[PET-MAD-S 1.6 (machine-learned potential)] tetragonal BiSrBa [I4/mmm, no. 139]: shear modulus (Hill average) = 18.58 GPa, Young's modulus (Hill average) = 44.18 GPa, elastic constant C11 = 44.61 GPa, elastic constant C12 = 5.08 GPa, elastic constant C13 = 13.63 GPa, elastic constant C33 = 66.43 GPa
[r²SCAN] tetragonal diplatinum silicide [I4/mmm, no. 139], (101) facet, 9.9 Å film: work function = 5.0 eV; vs experimental value: Pt2Si (I4/mmm): work function 5.6 eV
[PBE+D3(BJ)] monoclinic CdPTe₃ [C2/m, no. 12]: volume = 30 Å³/atom
[LDA] epsilon-indium monoselenide, ultrathin sheet, 1 layer: theoretical band gap = 1.5 eV; vs experimental value: InSe (P-6m2): optical gap 2.84 eV (film, 1 layer, 300 K, photoluminescence)